- LiBaGe2 [Pnma]: r²SCAN + SOC (remark: The undoped crystal's own electrons and holes change the coefficient by 10 μV/K or more up to 10²¹ per cm³ at 300 K, up to 10²¹ at 600 K and up to 10²¹ at 900 K, and the second set's often at heavier doping and lower temperature too. Those values hang on the overlap, and on giving electrons and holes the same relaxation time. r2SCAN can close a real gap. HSE06 gives these bands no gap) intrinsic Seebeck coefficient along the a axis at 300 K 5 uV/K, intrinsic Seebeck coefficient along the a axis at 600 K 10 uV/K, intrinsic Seebeck coefficient along the a axis at 900 K 15 uV/K, thermopower S (undoped, b direction, 300 K) -3 uV/K, thermopower S (undoped, b direction, 600 K) -4 uV/K, thermopower S (undoped, b direction, 900 K) -5 uV/K
- barium hafnium sulfide Ba2HfS4 [I4/mmm, no. 139]: HSE06 + SOC intrinsic carrier density at 900 K 7.1e+15 cm^-3
- FeSbTe [P21/c, no. 14]: DFT-r2SCAN average frequency weighted by the Fe partial VDOS 222 1/cm, average frequency weighted by the Sb partial VDOS 131 1/cm, average frequency weighted by the Te partial VDOS 134 1/cm
- Zr2Pt2AlSb [I-42d], at 600 K: DFT-r2SCAN frequency at 50% cumulative lattice thermal conductivity for 100 nm grains 65 1/cm, frequency at 90% cumulative lattice thermal conductivity for 100 nm grains 124 1/cm
- Cd3Cl2O2 [P21/c, no. 14], holes: r²SCAN + SOC largest ratio of power factor to scattering time at 300 K 12 ×10¹⁰ W/(m K² s), largest ratio of power factor to scattering time at 600 K 28 ×10¹⁰ W/(m K² s), largest ratio of power factor to scattering time at 900 K 37 ×10¹⁰ W/(m K² s)
- H3NNaO3P [P63, no. 173]: DFT-r2SCAN static dielectric constant 5.2
- barium oxide BaO2 [Cmce, no. 64]: DFT-r2SCAN (remark: has imaginary modes; without LO-TO splitting) top zone-centre optical mode 886 1/cm [lab value: BaO2 (I4/mmm): highest zone-centre phonon 843 cm⁻¹ (powder, Raman)]
- La3MoO7 [Cmcm]: r²SCAN+U volume per atom 15.1 Å³/atom
- magnesium molybdenum nitride Mg3MoN3 [Cmcm, no. 63]: r²SCAN+U (remark: has imaginary modes; without LO-TO splitting) top zone-centre optical mode 825 1/cm
- Hf2TiNi2Pd2As4 [Pm]: r²SCAN + SOC (remark: The undoped crystal's own electrons and holes change the coefficient by 10 μV/K or more up to 10²⁰ per cm³ at 300 K, up to 10²¹ at 600 K and up to 10²¹ at 900 K, and the second set's often at heavier doping and lower temperature too. Those values, of which some even have their sign reversed, hang on the overlap, and on giving electrons and holes the same relaxation time. r2SCAN can close a real gap. HSE06 gives these bands no gap) electrical conductivity per relaxation time σ/τ of the undoped material at 300 K 12 ×10¹⁸ per Ω m s, electrical conductivity per relaxation time σ/τ of the undoped material at 600 K 16 ×10¹⁸ per Ω m s, electrical conductivity per relaxation time σ/τ of the undoped material at 900 K 20 ×10¹⁸ per Ω m s
- BaNi2Si2 [Cmcm]: DFT-r2SCAN axial strain εa (%) at a volume strain of 1% 0.25, relative change in lattice constant b (%) for a volume expansion of 1% 0.19, percent change in lattice parameter c per 1% change in volume 0.56
- silver tantalum oxide Ag2Ta4O11 [R-3c, no. 167]: DFT-r2SCAN (remark: without LO-TO splitting) top zone-centre optical mode 883 1/cm